First-principles data

| crystal | symmetry | case | theory | remark | result | measured |
|---|---|---|---|---|---|---|
| monoclinic NbMoSe₂Te₂ | #8 | two-dimensional (2D) nanosheet, layer number N = 1 | r2SCAN+rVV10 | doubtful | work function φ 5.08 eV | - |
| rhombohedral Co₃Pd₂Ni₃ | #160 | - | r2SCAN | - | density of electronic states g(E) within roughly 0.2 eV on either side of the Fermi level 0.948 states/eV per atom; spin polarization around the Fermi energy -68.46 %; maximum site-projected spin moment 2.023 μB | - |
| Ti6CoIn2 | P-62m | Sn substituting for In, 1 in 6 | PBEsol | - | ΔE_sub -0.85 eV | - |
| orthorhombic InGaSSe | #31 | - | HSEsol | - | calculated Eg^dir 2.188 eV | - |
| tetragonal In₂AlPSb₂ | #119 | Ge_Al center, 1 out of 5 | PBEsol | - | calculated occupied-unoccupied gap 0.000 eV | - |
| GaAl5As3Sb3 | Pm | - | GW (G0W0@r2SCAN) | - | calculated largest spacing between adjacent energy levels near the Fermi level 1.359 eV; calculated occupied-unoccupied gap 1.359 eV | - |
| trigonal Hf₂TiSnS₈ | #156 | Sn_Hf⁰ center (site 2 of 2), 36-atom host supercell, chemical potentials taken from the elemental phases | rVV10 | - | formation energy E_f 4.15 eV | - |
| tetragonal La₃Cu₂ | #139 | - | PBEsol | - | volume per atom 25.0 Å³/atom | - |
| tetragonal Zr₃Al₂(100) surface | #136 | 15.2 Å slab | HSE06 | - | work function φ 3.63 eV | - |
| ScAgP₂Se₆ | - | two-dimensional (2D) nanosheet | r2SCAN | - | ionization potential 5.97 eV | - |
| tetragonal Ir₃PtAl₄ | #123 | Hᵢ⁰ center, 32-atom host supercell, chemical potentials taken from the elemental phases | PBEsol | - | formation energy E_f 1.22 eV | - |
| monoclinic InGa₂AlAs₄ | #6 | V_Al⁰ center, 32-atom host supercell, chemical potentials taken from the elemental phases | revTPSS | doubtful: it includes the strain energy of another functional's geometry | formation energy E_f 3.26 eV | - |
| tetragonal Y₄InSe₃(100) surface | #139 | 14.5 Å slab | HSE06 | - | density of electronic states g(E) within roughly 0.2 eV on either side of the Fermi level 0.252 states/eV per atom | - |
| rhombohedral VPd₂Au(112̄0) surface | #160 | 6.9 Å slab | r2SCAN | - | avg. NN distance rNN 2.517 Å; slab thickness d between the centres of the outermost atoms 5.679 Å; minimum interatomic distance 2.253 Å | - |
| rhombohedral Cs₃K₂AuAs₂ | #166 | - | PET-MAD-S 1.6 (machine-learned potential) | - | C44 6.21 GPa; νH 0.280; longitudinal sound velocity vl (polycrystalline) 2.607 km/s; polycrystalline transverse sound velocity 1.442 km/s; θD^el 144.6 K | - |
| hexagonal Y₃Au₂Al₃ | #189 | - | r2SCAN | - | E_f -0.68 eV atom⁻¹ | - |
| trigonal TaSi₂ | #151 | Au_Ta center, 1 out of 9 | HSE06 | - | ΔE_sub 4.24 eV | - |
| rhombohedral MnCN₂ | #166 | Ge_N center, 1 out of 16 | HSE06 | - | calculated largest spacing between adjacent energy levels near the Fermi level 1.278 eV; calculated occupied-unoccupied gap 0.000 eV; net spin magnetic moment per cell 1 μB; maximum site-projected spin moment 4.545 μB | undoped MnCN2 (R-3m): band gap = 3.4 eV (powder, 295 K, N K-edge X-ray emission and absorption) |
| tetragonal CaAuGa₆ | #123 | Cu_Au center, 1 out of 4 | r2SCAN | - | lattice parameter a 4.393 Å; c-axis lattice parameter 7.963 Å; mean distance between the dopant and its 8 nearest neighbours 2.507 Å; change in cell volume per atom -1.381 % | - |
| hexagonal Mn₂Fe₉Co | #187 | Ru_Fe center (site 1 of 5), dopant: Ru, 11.1% | r2SCAN | not the ground state; doubtful | density of electronic states g(E) within roughly 0.4 eV on either side of the Fermi level 0.981 states/eV per atom; spin polarization around the Fermi energy -58.16 %; net spin magnetic moment per cell 31.24 μB; maximum site-projected spin moment 3.659 μB | - |
| hexagonal Sr₂PdCuAs₂ | #187 | Ca_Sr center, 1 out of 8 | PBEsol | - | ΔE_sub 0.09 eV | - |
| TaV4Mo5 | P4/mmm | - | PET-MAD-S 1.6 (machine-learned potential) | - | volume per atom 15.0 Å³/atom | - |
| rocksalt ScSe | #225 | Zr_Sc center, 1 out of 16 | r2SCAN | - | lattice parameter a 5.462 Å; mean distance between the dopant and its 6 nearest neighbours 2.762 Å; change in cell volume per atom 0.046 % | - |
| trigonal CoAuCuSn₃(101̄0) surface | #164 | 7.0 Å slab | r2SCAN | - | surface energy per unit area 0.96 J/m² | - |
| rhombohedral Ir₄As₄Te₃Se | #146 | - | PBEsol | doubtful | average electron effective mass 0.69 m0 | - |
| trigonal InSnCrF₆ | #143 | - | vdW-DF | - | magnetic moment 0.33 Bohr magnetons per atom | - |
| triclinic ordered SnS₁.₅Te₀.₅ | #1 | Cl_Te center (site 1 of 2), 1 out of 4 | rVV10 | - | ΔE_sub -1.61 eV | - |
| Hf2Ta3Nb2C7 | I4mm | B substituting for C (site 6 of 7), 14.3% B | r2SCAN | - | density of electronic states g(E) within roughly 0.4 eV on either side of the Fermi level 0.293 states/eV per atom | - |
| Ag2InSe2S | Cc | - | N12 | - | density of electronic states g(E) within roughly 0.4 eV on either side of the Fermi level 0.558 states/eV per atom | - |
| PdCoO₂ delafossite | - | Si_O center, 1 out of 14 | PBEsol | - | density of electronic states g(E) within roughly 0.4 eV on either side of the Fermi level 0.492 states/eV per atom; spin polarization around the Fermi energy 2.48 %; net spin magnetic moment per cell 1.697 μB; maximum site-projected spin moment 0.419 μB | - |
| tetragonal CdZn₂O₃(110) surface | #139 | 6.7 Å slab | PBEsol | - | surface energy per unit area 0.54 J/m² | - |
| cubic CaAgRhH₆ | #216 | Ir_Rh center, 1 out of 4 | B1WC | - | calculated largest spacing between adjacent energy levels near the Fermi level 3.217 eV; calculated occupied-unoccupied gap 3.217 eV | - |